## Ni2Cu3Al (Pm), ε_biax = +1.2% in the (001) plane
DFT (PBE) results
electronic DOS in a window of about ±0.4 eV centered on the Fermi energy: 0.763 states/eV per atom
spin polarization ratio near the Fermi energy: -26.50 %
largest single-site spin moment (m_max): 0.387 μ_B
strain energy per atom: 2.885 meV per atom
avg. in-plane stress (+ = tension): 3.206 GPa

## Pb6C5Ge (P3m1)
rev-vdW-DF2 results
ΔHf: 1.31 eV atom⁻¹

## H2CoO2 (P-3m1), -1.5% biaxial strain in the (0001) plane
r²SCAN+rVV10 results
remark: doubtful: the average over energy may be far from the value at the Fermi level itself, and can even change the other way
electronic DOS in a window of about ±0.2 eV centered on the Fermi energy: 0.966 states/eV per atom

## WVSi2 (Pmm2), +3.6% (010) biaxial strain, out-of-plane dimension fixed
r²SCAN+rVV10 results
electronic DOS in a window of about ±0.2 eV centered on the Fermi energy: 0.543 states/eV per atom
average vF: 3.771 10⁵ m/s
strain energy per atom: 38.99 meV per atom
avg. in-plane stress (+ = tension): 11.62 GPa

## zinc-blende CdS (F-43m)
PBE+D3(BJ) results
Poisson's ratio νH in the Hill approximation: 0.378
vL (polycrystal): 4.114 km/s
polycrystalline transverse sound velocity: 1.821 km/s
Debye characteristic temperature from elastic data: 208.4 K
observed: CdS (P63mc): Poisson's ratio = 0.364 (isotropic average of measured elastic constants), longitudinal speed of sound = 4.5 km/s (single crystal, 300 K, piezoelectrically active mode), transverse speed of sound = 1.8 km/s (300 K); CdS (hexagonal, P63mc): Debye temperature = 215 K

## CaBe2CS (P3m1)
revPBE results
remark: without LO-TO splitting
top zone-centre optical mode: 830 1/cm

## In3GaSe3S (P3m1), -3% biaxial strain in the (0001) plane
PBE+D3(BJ) results
volume: 26.1 Å3/atom

## SrAl2TiO6 (Imm2)
DFT (r2SCAN) results
remark: doubtful: it includes the strain energy of another functional's geometry
ΔHf: -3.19 eV atom⁻¹

## Mo2SeTe3 (P-6m2), ordered P3m1 structure with 15% unlike-atom pairs
PET-MAD-S 1.6 (machine-learned potential) results
remark: doubtful: it includes the strain energy of another functional's geometry
ΔHf: -0.39 eV atom⁻¹

## MgCd5S3Se3 (Pm)
DFT (PBE) results
calculated bandgap: 1.04 eV

## Fe5Co4Ni (P4/mmm), ε_biax = -0.5% in the (001) plane
DFT (PBEsol) results
calculated bandgap: 0.00 eV

## TaNb2AsP2 (Cm)
DFT (PBE) results
volume: 16.5 Å3/atom

## InBSb2 (R3m)
PET-OMat-S (machine-learned potential) results
remark: without LO-TO splitting
top zone-centre optical mode: 491 1/cm

## Bi4SeTe5, sheet
HSE06@PBE results
remark: doubtful
E_vac − E_VBM: 5.90 eV

## TaNbW2C4 (P2/m)
DFT (PBEsol) results
calculated bandgap: 0.00 eV

## NbWReS6, sheet, uniaxially strained in-plane by -0.5%, normal to a shortest lattice vector
DFT (PBE) results
E_vac − E_VBM: 5.73 eV